{"compound": "BaSr4La", "space_group": "Amm2", "method": "DFT-HSE06", "V/N [Å³/atom]": 54.1}
{"compound": "BaMn2F6", "space_group": "P-31m", "method": "MACE-MPA-0 (machine-learned potential)", "arithmetic mean of the Voigt and Reuss shear moduli [GPa]": 19.37, "E_VRH [GPa]": 52.05, "second-order elastic constant C11 [GPa]": 86.75, "second-order elastic constant C12 [GPa]": 51.36, "second-order elastic constant C13 [GPa]": 40.29, "second-order elastic constant C33 [GPa]": 69.07}
{"compound": "SnB2VO6", "space_group": "R-3", "method": "DFT-PBEsol", "V/N [Å³/atom]": 10.7}
{"compound": "Pb2Zn4SSe5", "space_group": "Cm", "method": "DFT-HSE06", "V/N [Å³/atom]": 26.7}
{"compound": "FeCo4In5", "space_group": "P4/mmm", "method": "DFT-PBEsol", "E_f [eV/atom]": 0.13}
{"compound": "V8Zn", "space_group": "I4/mmm", "system": "+1% [100] uniaxial strain, lateral dimensions fixed", "method": "BEEF-vdW", "theoretical band gap E_g [eV]": 0.00}
{"compound": "BaSrCa4P2As2", "space_group": "I4mm", "method": "DFT-HSE06", "density [g/cc]": 2.799, "⟨d_NN⟩ [Å]": 2.838, "lattice parameter along the a axis [Å]": 7.111, "c-axis lattice parameter [Å]": 14.01, "mean As-site bond distance (CN = 4) [Å]": 3.053}
{"compound": "FeCo5Li2", "space_group": "I4/mmm", "method": "DFT-PBEsol", "V/N [Å³/atom]": 10.6}
{"compound": "Sr3N2", "space_group": "P-3m1", "method": "DFT-HSE06", "density of states within about 0.2 eV of the Fermi energy [states/eV per atom]": 0.505}
{"compound": "Fe4Pt3Co", "space_group": "C2/m", "method": "DFT-r2SCAN", "magnetization M [μB per atom]": 1.92}
{"compound": "ZnAl4As4Te", "space_group": "R3m", "method": "DFT-r2SCAN", "second-order elastic constant C13 [GPa]": 35.14, "second-order elastic constant C33 [GPa]": 140.0, "second-order elastic constant C44 [GPa]": 34.68, "Poisson's ratio ν_H in the Hill approximation": 0.260, "longitudinal wave velocity of the polycrystalline aggregate [km/s]": 5.438, "transverse elastic wave velocity in the polycrystal [km/s]": 3.097}
{"compound": "Co3Au3Ag2", "space_group": "Pm", "system": "lattice fixed to that of Co3Au3In2", "method": "DFT-r2SCAN", "density of states within about 0.4 eV of the Fermi energy [states/eV per atom]": 0.520, "maximum local spin moment [Bohr magnetons]": 2.095}
{"compound": "Fe8Li3ZnGe4", "space_group": "I4/mmm", "method": "DFT-r2SCAN", "remark": "doubtful: it relaxed to a cell whose proportions differ from the given one's by over 8%; without LO-TO splitting", "highest optical phonon frequency at Γ [cm⁻¹]": 593}
{"compound": "SiH2Br2", "space_group": "C2/c", "method": "r²SCAN+D3(BJ)-ATM", "harmonic mean of the directional hole effective masses [m0]": 2.874}
{"compound": "GeSSe", "space_group": "P2", "method": "DFT-r2SCAN", "remark": "doubtful: it includes the strain energy of another functional's geometry", "E_f [eV/atom]": -0.30}
{"compound": "C14H10Br4FeS9", "space_group": "P-1", "system": "at 4 gigapascals", "method": "PET-OMat-S+D3(BJ) (machine-learned potential)", "V/N [Å³/atom]": 12.9, "measured": "C14H10Br4FeS9 (P-1) at ambient pressure: volume = 16.32 Å³/atom (296 K, diffraction)"}
{"compound": "ordered Ga0.4Al0.6N", "space_group": "C2/m", "method": "GW (G0W0@PBE)", "theoretical E_g^dir [eV]": 4.175, "measured": "Ga0.4Al0.6N (alloy, wurtzite, P63mc): band gap = 4.72 eV (film, 295 K, optical transmission)"}
{"compound": "Au2CdGeS3Se", "space_group": "Cm", "method": "DFT-HSE06", "effective mass of electrons [m0]": 0.32}
{"compound": "MnPd7", "space_group": "I4/mmm", "method": "MACE-MPA-0 (machine-learned potential)", "elastic Debye temperature θ_D [K]": 296.9}
{"compound": "ZrSn2S4Se2", "space_group": "C2/m", "system": "biaxially strained by +3% in the (001) plane", "method": "HSE06+D3", "lattice parameter along the a axis [Å]": 19.81, "b [Å]": 3.806, "c-axis lattice parameter [Å]": 6.067, "density [g/cc]": 4.464, "⟨d_NN⟩ [Å]": 2.616, "minimum first-shell coordination distance d_min of S [Å]": 2.584}
{"compound": "Ir3Fe3Pd", "space_group": "Cmcm", "method": "SCAN", "density of states within about 0.4 eV of the Fermi energy [states/eV per atom]": 0.870, "maximum local spin moment [Bohr magnetons]": 3.150}
{"compound": "Mn2Au5", "space_group": "C2/m", "system": "spin-restricted", "method": "SCAN+rVV10", "V/N [Å³/atom]": 15.5, "measured": "Mn2Au5 (C2/m): volume = 16.67 Å³/atom (diffraction)"}
{"compound": "Ti4In2Sn5Ge", "space_group": "Cm", "method": "DFT-PBEsol", "E_f [eV/atom]": -0.26}
{"compound": "ZrScFe7", "space_group": "Cm", "method": "SevenNet-l3i5 (machine-learned potential)", "V/N [Å³/atom]": 13.6}